Calculated properties

RuO2 in Pa-3 / r²SCAN / elastic tensor component C33 451 GPa / elastic tensor component C44 175 GPa / elastic tensor component C66 175 GPa [lab value: C44 144 GPa (cubic Pa-3, Brillouin scattering)]
beta-pyrochlore CsOs2O6 / vdW-DF2 / formation enthalpy -1.55 eV atom⁻¹
matlockite-type BaClF / vdW-DF3-opt2 / longitudinal elastic wave velocity 4.06 km s⁻¹ / transverse elastic wave velocity 2.14 km s⁻¹ / Debye temperature 250 K
Eu in Im-3m / PBEsol / shear modulus (isotropic average) 9.60 GPa / isotropic modulus of elasticity E 24.0 GPa / effective isotropic Poisson ratio 0.251 / elastic tensor component C11 20.0 GPa / elastic tensor component C12 14.1 GPa / elastic tensor component C13 14.1 GPa [lab value: Eu (bcc, Im-3m): shear modulus 7.9 GPa (300 K), Young's modulus 18.2 GPa (298 K), Poisson's ratio 0.152]
double perovskite Ba2NiWO6 / PBE / spin moment per Ni atom 1.56 μB [lab value: ordered moment 2.3 μB (perovskite, for Ni, neutron diffraction)]
1T-ZrSe2, on the r2SCAN+rVV10 structure / r2SCANh / calculated smallest direct gap 1.87 eV [lab value: smallest direct gap 1.61 eV]
As1 K1 Se2 in Cc / PBE0 / calculated band gap E_g 3.12 eV
cryolite-type K3YF6 in P2_1/c / r²SCAN / a 6.291 angstrom / unit-cell edge length b 6.570 angstrom / c-axis lattice parameter 10.805 angstrom / beta 124.17 degrees [lab value: a = 6.338, b = 6.543 Å (single crystal, single-crystal X-ray diffraction, on the paper's own axes)]